* rhombohedral Al4C3 (R-3m), +2.4% shear strain between [1-100] and [11-20]: PBEsol+D3(BJ) computed smallest direct gap 1.857 eV
* Ge<sub>4</sub>RuP<sub>4</sub> (P1, no. 1), -2.25% uniaxial deformation along [100]: MS2 computed smallest direct gap 1.471 eV
* SnAl<sub>4</sub>SiTe<sub>2</sub> (I-4, no. 82): SOGGA11-X computed smallest direct gap 3.138 eV
* Ba2ZnWO6 (Fm-3m): HSE06@PBE computed smallest direct gap 4.937 eV
* silver gallium sulfide (R-3m, no. 166), under +2.25% shear between [11-20] and [1-100]: HISS computed smallest direct gap 2.766 eV, hole mass (harmonic mean over directions) 0.545 m_e [experiment: unstrained AgGaS2 (I-42d): band gap 2.7 eV (300 K, thermal gap)]
* C<sub>12</sub>H<sub>4</sub>F<sub>4</sub>Cl<sub>2</sub>O<sub>2</sub> (P-1, no. 2), pressure: 2 GPa: M06-SX computed smallest direct gap 2.695 eV
* TiHfCa<sub>2</sub>O<sub>6</sub> (I4/m, no. 87), pressure: 6 GPa: HSE computed smallest direct gap 4.688 eV
* Bi<sub>3</sub>SbO<sub>2</sub>S<sub>4</sub> (Cm, no. 8): HSE computed smallest direct gap 2.158 eV
* SiGe<sub>4</sub>C<sub>3</sub> (I-42m, no. 121), +3% biaxial strain parallel to (100): SCAN+rVV10 computed smallest direct gap 0.348 eV
* BaBiSbO6 (P312): r²SCAN computed smallest direct gap 2.376 eV
* IrKSe<sub>2</sub> (R-3m, no. 166): HSE computed smallest direct gap 2.130 eV, shear modulus (Hill average) 35.93 GPa, Young's modulus (Hill average) 90.67 GPa, elastic constant C11 156.3 GPa, elastic constant C12 44.16 GPa, elastic constant C13 34.91 GPa
* HgMgS<sub>2</sub> (Cm, no. 8), +1% biaxial strain parallel to (001): r2SCANh computed smallest direct gap 2.032 eV
* MgZn2O3 (P3m1): AM05 computed smallest direct gap 1.244 eV [experiment: MgZn2O3 (alloy, P63mc): band gap 3.99 eV (film, optical transmission)]
* C<sub>6</sub>H<sub>10</sub>F<sub>6</sub>N<sub>2</sub>Si (P2/c, no. 13), pressure: 2 GPa: DD-r2SCANH computed smallest direct gap 7.448 eV
* C<sub>10</sub>H<sub>6</sub>Se<sub>2</sub> (P-1, no. 2), pressure: 1 GPa: MS0 computed smallest direct gap 2.573 eV
* Al<sub>3</sub>InP<sub>2</sub>As<sub>2</sub> (Cmm2, no. 35), fixed GaAl<sub>3</sub>P<sub>2</sub>As<sub>2</sub> cell: HSE computed smallest direct gap 1.929 eV